Computed values

According to r2SCAN+D3(BJ)-ATM, Sr2Ir [C2/m] has a ΔE$_f$ of -0.17 eV/atom.
At the SevenNet-l3i5 (machine-learned potential) level, NbMnPd6 [P4/mmm] (at 10 GPa) shows an elastic constant C$_{44}$ of 97.48 GPa, a VRH Poisson's ratio of 0.336, a speed of sound (longitudinal, polycrystalline) of 5.234 km s⁻¹, a polycrystalline shear wave velocity of 2.599 km s⁻¹ and a θ$_D$^el of 354.5 K.
When CaRh2 (Fd-3m) is measured, the band gap is 0 eV (a metal, no gap). According to BLYP, C15 CaRh$_2$ has a calculated electronic band gap of 0.00 eV.
At the SevenNet-0 (machine-learned potential) level, Ti$_2$TaNi [Ama2] shows an atomic volume of 15.5 Å³ per atom.